DFT results

AgBSe2 in C2 by HSE06 → calculated Eg 2.47 eV
ZrS3 (zirconium trisulfide) in P21/m by HSE06 → calculated Eg 1.94 eV; vs measured: band gap = 2.0 eV (roughly, at an unstated temperature)
Hf5CaO11 in Cmcm by HSE06 → calculated Eg 5.73 eV
ZrMoO5 in Pnma by r2SCANh → calculated Eg 3.65 eV